| Compound | Symmetry | System | experiment | Theory | Remark | Result |
|---|---|---|---|---|---|---|
| tetragonal Al2TeSe4 | I4/m, tetragonal | under an applied pressure of 1.5 GPa | - | r²SCAN | without LO-TO splitting | highest optical phonon frequency at Γ 424 cm^-1 |
| NiSnF6 | R-3 | - | - | WC+U | - | largest local spin magnetic moment μ_spin 1.829 Bohr magnetons |
| tetragonal NbHfSi2As2 | P4mm, tetragonal | - | - | rev-vdW-DF2 | - | mean atomic volume 17.1 Å³ per atom |
| orthorhombic RuTa | Pmmn, orthorhombic | in the MoRu lattice | - | optB88-vdW | - | density of states within about 0.4 eV of the Fermi energy 1.066 states/eV per atom |
| Zn2GeO4 | Cmmm | - | Zn2GeO4 (R-3): volume 13.41 Å³/atom (diffraction) | r²SCAN | - | mean atomic volume 10.4 Å³ per atom |
| SnGe3O8 | R-3 | - | - | HISS | - | Γ-point frequency of the computational cell's topmost phonon branch 792.0 cm^-1 |
| monoclinic Mg2As2S4BrCl | Cm, monoclinic | - | - | HSE | without LO-TO splitting | highest optical phonon frequency at Γ 402 cm^-1 |
| cubic Cu4AgNb | F-43m, cubic | - | - | optPBE-vdW | - | density of states within about 0.2 eV of the Fermi energy 0.557 states/eV per atom |
| Cs3K3TeS2Se3 | R3 | - | - | LAK | doubtful: it includes the strain energy of another functional's geometry | E_form -1.12 eV per atom |
| PSCl | P3m1 | - | - | r2SCAN+D3(BJ) | - | E_form -0.23 eV per atom |
| CdGaAsS | R3m | - | - | AFQMC | - | cohesive energy 3.130 eV per atom |
| SrNbNO2 | I4cm | - | - | HSE | - | a-axis length 5.561 Å; c-axis length 8.640 Å; ρ 5.631 g/cm³; mean nearest-neighbor separation 2.037 Å |
| trigonal Cu2Ni3Co | P3m1, trigonal | - | - | EAM (force field) | - | mean atomic volume 11.2 Å³ per atom |
| InGa4SbP4 | Cm | - | - | r²SCAN | - | harmonic mean of the directional hole effective masses 0.273 m_e; Γ-point frequency of the computational cell's topmost phonon branch 373.7 cm^-1; ΔE_mix vs. Imm2 InGa4Sb5 and Imm2 InGa4P5 30.10 meV atom⁻¹ |
| GaAl2As3 | I-4m2 | at 3 GPa | - | GW (G0W0 from r2SCAN) | - | calculated minimum vertical band gap 2.318 eV |
| hexagonal InNb4SiC2 | P-6m2, hexagonal | - | - | HISS | - | density of states within about 0.2 eV of the Fermi energy 0.320 states/eV per atom |
| tetragonal Zn2CaSrCl8 | I-4, tetragonal | - | - | PET-MAD-S 1.6 (machine-learned potential) | - | E_form -2.10 eV per atom |
| tetragonal InFrO2 | I-42d, tetragonal | - | - | GGA-PBEsol | - | bulk modulus K 49 GPa |
| rhombohedral tantalum diselenide | R-3m, rhombohedral | +3% biaxial (0001) strain at constant perpendicular cell length | - | LDA+SOC | - | density of states within about 0.2 eV of the Fermi energy 0.669 states/eV per atom; Fermi-surface average of vF 4.098 10⁵ m/s |
| hexagonal AlAuTi | P-6m2, hexagonal | - | - | GGA-PBEsol | - | density of states within about 0.2 eV of the Fermi energy 0.811 states/eV per atom; Fermi-surface average of vF 3.024 10⁵ m/s; total-energy difference E − E_F-43m -34.21 meV atom⁻¹ |
| tetragonal PbOsBe | I4mm, tetragonal | - | - | PET-OMat-S (machine-learned potential) | - | VRH shear modulus G 68.20 GPa; aggregate Young's modulus Y (VRH) 168.3 GPa; C11 251.4 GPa; C12 84.27 GPa; C13 32.81 GPa; C33 175.0 GPa |
| monoclinic Sc3LuN2O3 | Cm, monoclinic | - | - | GGA-PBEsol | - | mean high-frequency relative permittivity 6.034; mean long-wavelength refractive index 2.457 |
| tetragonal BiCa4Se2I | I4/mmm, tetragonal | - | - | GGA-PBEsol | - | E_form -1.57 eV per atom |
| tetragonal Sr3CaS4 | P4/mmm, tetragonal | - | - | LDA | - | static dielectric constant ε0 12.1 |